trigonal In3Te2S [P-3m1], (0001) biaxial strain, ε = +1.5% by DFT-PBE => atomic volume 28.7 Å^3/atom
In2GaAlN4 [I-4] by PBE+D3 => computed electronic band gap 1.15 eV
Ga6N5As [Cm] by PET-OMat-S (machine-learned potential) => isotropic shear modulus μ (Hill approximation) 75.09 GPa, Hill Young's modulus E_H 188.7 GPa, Poisson's ratio from the Hill-averaged bulk and shear moduli 0.256, Vickers hardness H_V from an empirical formula 11.34 GPa, longitudinal wave velocity of the polycrystalline aggregate 6.264 km/s, transverse sound velocity v_t of the polycrystalline aggregate 3.586 km/s
orthorhombic ReMo2WS8 [Pmm2], uniaxial strain ∥ [001]: -1.5% by PBE+D3(BJ) (remark: doubtful: the average over energy may be far from the value at the Fermi level itself, and can even change the other way) => average DOS within approximately ±0.4 eV of the Fermi level 0.241 states/eV per atom
monoclinic WO3 [P21/c], -0.8% biaxial strain in the (001) plane by DFT-PBE => electron effective mass 0.46 m_e; vs lab value: unstrained WO3 (P21/c): electron mass = 0.9 m_e (298 K, approximate value)
BC8 Ge, external pressure of 2.5 GPa by Tersoff (force field) => relative enthalpy ΔH vs. the R-3 polymorph -43.21 meV atom⁻¹
hexagonal MnNbSi [P-62m] by DFT-PBE => average DOS within approximately ±0.2 eV of the Fermi level 0.698 states/eV per atom, degree of spin polarisation around E_F 38.10 %, maximum local spin moment 0.769 μB
rhombohedral ordered LiZnP0.5As0.5 [R3m], (0001) biaxial strain, ε = +3.6% by AM05 => computed smallest valence-to-conduction band gap at the same k-point 0.770 eV
W3ReS2Se6 [Pm] by DFT (LDA) => computed electronic band gap 0.00 eV
Mo2SSe3 [P-6m2] by r2SCAN+D3(BJ)-ATM => E_form -0.82 eV/atom
fcc Ti by MEAM (force field) => atomic volume 17.7 Å^3/atom; vs lab value: Ti (P63/mmc): volume = 17.66 Å³/atom (diffraction)
orthorhombic AlGaTlP3 [Imm2] by DFT-PBEsol => E_form -0.23 eV/atom
tetragonal NbZrO4 [P-4m2], (001) biaxial strain, ε = +1.5% by optB88-vdW => atomic volume 11.3 Å^3/atom
InBiSb2 [P-4m2], on the lattice of InAuSb2 by DFT-PBEsol => computed electronic band gap 0.00 eV
monoclinic NbLaBa2O6 [C2/m], (010) biaxial strain, ε = -2.4% by DFT-r2SCAN => atomic volume 15.8 Å^3/atom; vs lab value: unstrained NbLaBa2O6 (C2/m): volume = 16.10 Å³/atom (diffraction)
Nb3WPt4Si4 [Pm] by MACE-MPA-0 (machine-learned potential) => atomic volume 15.0 Å^3/atom
rhombohedral ordered GaSe0.5S0.5 [R3m] by PBE+D3(BJ) (remark: doubtful) => ρ 4.552 g/cc, c 23.36 Å
Ti4Al2CP [P-3m1] by DFT-PBE => electronic density of states at the Fermi level N(E_F) 0.572 states/eV per atom
trigonal ordered ZnS0.5Te0.5 [P3m1] by mBJ => computed electronic band gap 1.59 eV; vs lab value: ZnS0.5Te0.5 (alloy): band gap = 2.36 eV
NaS [P63/mmc], at 6 GPa by DFT-r2SCAN => computed electronic band gap 1.76 eV
tetragonal ordered In0.75Al0.25 [I4/mmm] by SevenNet-l3i5 (machine-learned potential) (remark: doubtful: it relaxed to a cell whose proportions differ from the given one's by over 8%) => atomic volume 24.9 Å^3/atom
tetragonal ZrGeSi2O8 [I-4] by DFT-PBEsol => a 4.581 Å, c 10.75 Å, ρ 5.122 g/cc, average nearest-neighbor distance 1.722 Å, minimum first-shell coordination distance d_min of Ge 1.920 Å, longest Ge–X distance (X = first-shell neighbor) 1.920 Å
trigonal ordered Hg0.25Cd0.75S0.5Se0.5 [P3m1] by DFT-r2SCAN => a 4.263 Å, c 13.89 Å, ρ 5.771 g/cc, average nearest-neighbor distance 2.592 Å, minimum first-shell coordination distance d_min of Se 2.634 Å, longest Se–X distance (X = first-shell neighbor) 2.664 Å
GeSc2Se2Te2 [I-4m2] by AM05 (remark: doubtful: it includes the strain energy of another functional's geometry) => E_form -1.00 eV/atom
monoclinic MgSbF5 [P21/c], (010) biaxial strain, ε = +0.8% by DFT (LDA) => electron effective mass 0.88 m_e
rhombohedral WZrLi2O6 [R3] by DFT-r2SCAN => atomic volume 10.7 Å^3/atom
rhombohedral Al7PAs6 [R3m] by SevenNet-0 (machine-learned potential) => isotropic shear modulus μ (Hill approximation) 35.62 GPa, Hill Young's modulus E_H 91.78 GPa, second-order elastic constant C11 126.2 GPa, second-order elastic constant C12 49.33 GPa, second-order elastic constant C13 42.88 GPa, second-order elastic constant C33 128.3 GPa
rhombohedral Ge2BiSbS5 [R3m], uniaxial strain ∥ [1-100]: +3% by rev-vdW-DF2 => a 3.945 Å, c 48.48 Å, ρ 4.951 g/cc, average nearest-neighbor distance 2.636 Å, minimum first-shell coordination distance d_min of Bi 2.701 Å, longest Bi–X distance (X = first-shell neighbor) 3.009 Å
Ge2BiSb3Te8 [R3m] by rev-vdW-DF2 => E_form -0.13 eV/atom
WSSe, two-dimensional structure, strained +2% along both in-plane axes by Stillinger-Weber (force field) (remark: without LO-TO splitting) => highest Γ-point phonon frequency 483 cm⁻¹
cubic YP [Fm-3m] by CHGNet 0.3.0 (machine-learned potential) => longitudinal wave velocity of the polycrystalline aggregate 5.276 km/s, transverse sound velocity v_t of the polycrystalline aggregate 2.362 km/s, θ_D^el 279.5 K
trigonal In6Sb5N [P31m], (0001) biaxial strain, ε = -1.2% by DFT-r2SCAN => a 7.583 Å, c 7.316 Å, ρ 5.979 g/cc, average nearest-neighbor distance 2.538 Å, minimum first-shell coordination distance d_min of N 2.189 Å, longest N–X distance (X = first-shell neighbor) 2.214 Å